First-principles data

* tetragonal MnPt2Al(110) surface (P4/mmm), 8.0 Å film: DFT-PBEsol (remark: not the ground state) surface energy 1.86 J/m²
* BaSr (P63/mmc), neutral Ba vacancy, 36-atom cell, Ba-rich: PET-OMAD-S (machine-learned potential) formation energy 0.85 eV
* monoclinic NbMo3S7Se (Cm), neutral vacant sulfur site (Va_S) (site 2 of 7), 24-atom cell, from the pure elements: r2SCAN+D3(BJ) formation energy 3.48 eV
* HfTaC2 (P4/nmm): DFT-PBEsol density of states within about 0.2 eV of the Fermi level 0.267 states/eV per atom, shear modulus (Hill average) 216.9 GPa, Young's modulus (Hill average) 522.6 GPa, elastic constant C11 563.9 GPa, elastic constant C12 202.3 GPa, elastic constant C13 112.1 GPa [expt.: HfTaC2 (alloy, Fm-3m): Young's modulus 549 GPa (95.7% dense)]
* monoclinic Cu4SiGeTe6 (Cm): BLYP formation energy -0.06 eV per atom
* tetragonal SrAu2Zn2 (I4/mmm), cadmium at the zinc position (Cd_Zn), 10% Cd: DFT-PBEsol density of states within about 0.4 eV of the Fermi level 0.407 states/eV per atom
* orthorhombic PdCu5Zn6 (Cmmm): PET-MAD-S 1.6 (machine-learned potential) lowest optical phonon at the zone centre (negative if imaginary) 85.98 cm⁻¹
* WNi3Zn2 (P4/mmm), (101) surface, 5.1 Å film: DFT (r2SCAN) surface energy 2.34 J/m²
* hexagonal BaAu3Bi3 (P63/m): WC calculated band gap 0.00 eV
* orthorhombic HfPt3Pd4 (Immm): SevenNet-l3i5 (machine-learned potential) bulk modulus 207 GPa
* rhombohedral NiHgF6 (R-3), neutral vacant nickel site (Va_Ni), 32-atom cell: DD-r2SCANH (remark: doubtful) calculated widest gap near the Fermi level 0.773 eV
* YScAlInN4 (P2/m): TASK hole mass (harmonic mean over directions) 0.824 m_e
* cubic ErPd2Sn (Fm-3m): DFT-PBEsol net magnetic moment 0.66 μB per atom
* tetragonal Pd9AgZn2 (P4/mmm), neutral antisite silver on the palladium sublattice (Ag_Pd) (site 2 of 4), 48-atom cell, from the pure elements: DFT (r2SCAN) formation energy 0.23 eV
* monoclinic Sr2MgTeO6 (C2/m): hybrid DFT (HSE06) calculated widest gap near the Fermi level 4.518 eV, calculated gap between filled and empty levels 4.518 eV
* trigonal ZrIrAs (P31m), neutral vacant arsenic site (Va_As) (next to 6 Ir and 3 Zr), 27-atom cell, from the pure elements: PBEsol+SOC formation energy 0.31 eV
* SiBiTe3, neutral Te-on-Bi antisite in a sheet, 30-atom cell: HISS ionization potential 4.54 eV
* rhombohedral Ba4ZrTa3O12 (R-3m): hybrid DFT (HSE06) calculated band gap 0.00 eV
* tetragonal TmCo2Ge2 (I4/mmm): DFT (r2SCAN) volume 15.5 Å³ per atom
* Fe3Si (Fm-3m), Cr substituting for Si, 1 in 8: rev-vdW-DF2 (remark: doubtful) density of states within about 0.4 eV of the Fermi level 0.932 states/eV per atom, spin polarisation near the Fermi level 4.40 %, net spin moment of the cell 39.59 μB, largest spin moment on one atom 2.539 μB
* TaRh, (001)-oriented slab, about 11 Å thick ({0001} on the underlying hexagonal axes), with Ir for the outermost Rh: LDA (VWN) (remark: doubtful: the cells may differ in a second way, such as a distortion that only some of them made, so their differences needn't come from the stated change) density of states within about 0.2 eV of the Fermi level 0.687 states/eV per atom
* Ta6MoC7 (C2/m), Hf substituting for Ta (site 1 of 3), 1 in 18: DFT-PBEsol density of states within about 0.4 eV of the Fermi level 0.333 states/eV per atom
* CoIn8 (P31m): DFT (LDA) density of states within about 0.4 eV of the Fermi level 0.529 states/eV per atom
* ZrRuIn, (010)-oriented slab, about 12 Å thick ({001} on the underlying tetragonal axes), with Zn for the outermost In: HSE12s calculated band gap 0.00 eV